Q: What does QSGW with the vertex give for Li2MgSnSe4 (Pmn21)?
A: The quasiparticle band gap from QSGW including vertex corrections is 3.53 eV and the E_g^dir (QSGW + vertex) is 3.53 eV.
Measurements on it find a band gap of 2.62 eV (orthorhombic diamond-like, powder, 300 K, UV-vis-NIR diffuse reflectance).

Task: estimate the QSGW with the vertex result for Cd3TeSe2 (P3m1).
Answer: quasiparticle band gap from QSGW including vertex corrections 1.37 eV and E_g^dir (QSGW + vertex) 1.37 eV

Q: What does QSGW with the vertex give for hexagonal AlS (P63/mmc, no. 194)?
A: The quasiparticle band gap from QSGW including vertex corrections is 2.90 eV and the E_g^dir (QSGW + vertex) is 3.84 eV.

Task: estimate the QSGW with the vertex result for Mg4PoSe3 (P-6m2).
Answer: quasiparticle band gap from QSGW including vertex corrections 1.63 eV and E_g^dir (QSGW + vertex) 1.63 eV

Q: What does QSGW with the vertex give for Ca2CdO3 (P-3m1)?
A: The quasiparticle band gap from QSGW including vertex corrections is 5.32 eV and the E_g^dir (QSGW + vertex) is 5.57 eV.

Q: What does QSGW with the vertex give for anti-Ruddlesden–Popper Ca4As2O (I4/mmm, no. 139)?
A: The quasiparticle band gap from QSGW including vertex corrections is 2.76 eV and the E_g^dir (QSGW + vertex) is 2.99 eV.

Task: estimate the QSGW with the vertex result for wakefieldite (YVO4).
Answer: quasiparticle band gap from QSGW including vertex corrections 5.65 eV and E_g^dir (QSGW + vertex) 5.65 eV
As measured, it has a band gap of 3.5 eV (host of activated phosphor) and an optical gap of 4.0 eV (absorption edge, approximate).

Task: estimate the QSGW with the vertex result for orthorhombic CdAl2SiP4 (Pmn21, no. 31).
Answer: quasiparticle band gap from QSGW including vertex corrections 2.72 eV and E_g^dir (QSGW + vertex) 2.93 eV